formula; space group; system; theory; remark; result; experimental value
KSrPdH4; I4mm, #107; -; r2SCAN; -; magnetic moment 0.00 Bohr magnetons per atom; -
SrIn; Pm-3m, #221; wavelength: 532, thickness: 10; PBEsol, for the best-conducting or the mean polarisation; -; ħω_p of the lowest plasmon (most conductive polarisation or polarisation average) 9.74 eV; -
CaI2·H2O; Imm2, #44; -; r2SCAN+rVV10; -; "pressure derivative of the average refractive index (dn/dP) 41.14 10⁻³ per GPa; maximum stress-optic coefficient 49.16 per TPa; maximum acousto-optical figure of merit n⁶p²/(ρv³) for longitudinal sound waves 104.9 10⁻¹⁵ s³/kg"; -
AgHgGaSe3; C2221; -; r2SCAN+D4; -; E_f -0.43 eV/atom; -
layered perovskite K2NiF4; -; -; r2SCAN+U; -; "highest magnetic moment on any atom 1.73 Bohr magnetons; saturation magnetization 0.00 T; energy by which FM order is favored over the best competing order -51 meV per magnetic atom"; ordered moment = 2 μB (K2NiF4 type, for Ni)
Bi2HgS4; Fd-3m; -; HSE06; -; theoretical band-gap energy 0.61 eV; Bi2HgS4 (C2/m): band gap = 1.41 eV (powder, diffuse reflectance)
KHTeO3; P21, #4; -; r2SCAN; -; E_f -1.33 eV/atom; -
cubic ZnIn2S4; -; -; HSE06; -; theoretical band-gap energy 2.36 eV; band gap = 2.4 eV (spinel, 80 K, photoluminescence and resonant Raman)
Li3Ge2Cl7; P-1, #2; -; r2SCAN; -; high-frequency dielectric constant 3.67; -
YSiH; Cmcm, #63; -; PBEsol; -; bulk resistivity at room temperature 16.2 uOhm cm; -
LaZn5; P6/mmm; -; r2SCAN; -; "calculated density 7.22 g/cm³; E_compound − E_competing phases 1 meV per atom; cohesive energy of the solid 2.23 eV/atom; DOS at EF 0.34 per eV per atom"; -
Li2NiCuP2; P-4m2, #115; -; r2SCAN; -; cell volume per atom 13.3 Å³/atom; -
BaIr2P2; I4/mmm, #139; -; optB86b-vdW; -; magnetic moment 0.00 Bohr magnetons per atom; -
CaRhH3; Pm-3m, #221; -; PBEsol with the coupling to phonons; -; linear specific heat coefficient 2.36 mJ/(mol K²); -
L-SbOF; Pnma; -; r2SCAN+rVV10; -; "calculated density 5.38 g/cm³; cohesive energy of the solid 4.12 eV/atom"; -
cuprite-type Pd2O; -; -; r2SCAN; -; "calculated density 8.48 g/cm³; E_compound − E_competing phases 141 meV per atom; DOS at EF 0.41 per eV per atom"; -
Na2BaO; P4/nmm, #129; -; r2SCAN+rVV10; -; cell volume per atom 28.6 Å³/atom; -
Na2Pb2O3; I213, #199; -; r2SCAN; -; max(⟨me*⟩, ⟨mh*⟩) 0.39 m_0; -
ZrCl2; P63/mmc; -; r2SCAN+D4; -; "minimum splitting between the top two valence bands near the VBM 0.00 eV; minimum eigenvalue of the hole effective-mass tensor 0.49 m_0; maximum eigenvalue of the hole effective-mass tensor 12.2 m_0; splitting between the top two valence bands at the VBM 0.05 eV; mean conduction-band effective mass parallel to the layers 0.81 m_0"; -
Sr6HgRe12O48; P422, #89; -; r2SCAN; without LO-TO splitting; highest-frequency Γ mode without LO–TO splitting 1022 1/cm; -
K4HgAs2; R-3m, #166; -; HSE06; -; theoretical smallest valence-to-conduction band separation at the same k-point 1.43 eV; -
TaSe2Br2; C2/m, #12; -; HSE06+D3; -; theoretical band-gap energy 1.22 eV; -
NaBO2; P21, #4; -; r2SCAN+rVV10; -; magnetic moment 0.00 Bohr magnetons per atom; -
KBeBr2Cl; C2/m; -; r2SCAN; -; high-frequency dielectric constant 2.69; -
CaHg2; P6/mmm, #191; -; PBEsol; -; bulk resistivity at room temperature 26.5 uOhm cm; -
Ba3Ti2O7; I4/mmm, #139; -; r2SCAN; -; theoretical Kane energy parameter of the lowest vertical band-to-band transition 0.42 eV; -
Tl2HgGeS4; I-42m, #121; -; r2SCAN+rVV10; -; "calculated density 6.84 g/cm³; E_compound − E_competing phases 7 meV per atom; cohesive energy of the solid 3.15 eV/atom"; -
La2Ni2In; Cmmm, #65; -; anisotropic Eliashberg theory in PBEsol; -; superconducting transition temperature from anisotropic Eliashberg theory 1.2 K; La2Ni2In (P4/mbm): superconducting temperature = 0.89 K (on a single crystal)
KCu3Se3; Pm-3n; -; PBEsol; -; magnetic moment 0.00 Bohr magnetons per atom; -
LuCuS2; Pnma, #62; -; r2SCAN; -; "average lattice thermal conductivity κL at room temperature without isotope scattering (Boltzmann transport equation, r2SCAN) 2.04 W/mK; Γ_4ph/Γ_total of heat-carrying phonons at room temperature (r2SCAN, BTE) 18 %"; -
HgZnSe2; P-4m2, #115; -; HSE06; -; theoretical band-gap energy 0.91 eV; -
CsAgCdSe2; Cmme, #67; -; r2SCAN+rVV10; -; "calculated density 5.62 g/cm³; E_compound − E_competing phases 8 meV per atom; cohesive energy of the solid 2.97 eV/atom"; -